PET-OMat-S (machine-learned potential) predicts that CaBaAs12 (Pm) has a volume of 25.4 Å³/atom. TM predicts that InPd (Pm-3m) has a volume of 17.2 Å³/atom. AM05 predicts that Al2ZnY3 (P4/mmm) has a volume of 22.4 Å³/atom. PET-OMAD-S (machine-learned potential) predicts that MgCa5Te6 (P31m) (remark: doubtful) has a volume of 37.3 Å³/atom. HSE06 predicts that HgZn2Se2Te (Cm) has a volume of 27.0 Å³/atom. PBEsol predicts that Cd2SiTe4 (I-42m) has a volume of 33.3 Å³/atom. PBEsol gives Mg2Zn2CdO5 (Cm) a volume of 12.6 Å³/atom. optPBE-vdW predicts that Pb5SnS6 (P-31m) has a volume of 27.4 Å³/atom. HSE12s gives B20 CoSi (P213) (-2.4% uniaxial strain along [110]) a volume of 10.1 Å³/atom. PBEsol gives KNa4H5 (R-3m) a volume of 15.2 Å³/atom. LDA predicts that SnBaF6 (R-3) has a volume of 13.6 Å³/atom. PBEsol gives ZnBeGeSiAs4 (I-4) a volume of 20.5 Å³/atom. HSE06 predicts that Mo8Ta (I4/mmm) has a volume of 15.7 Å³/atom. rev-vdW-DF2 gives AsP5 (Cm) a volume of 20.0 Å³/atom. r2SCAN-L gives MoV (Cmmm) a volume of 14.6 Å³/atom. vdW-DF3-opt1 predicts that NiNb5 (Cmmm) (at a pressure of 10 GPa) has a volume of 15.7 Å³/atom. Measurements on NiNb5 (Fd-3m) at ambient pressure find a volume of 16.44 Å³/atom (diffraction).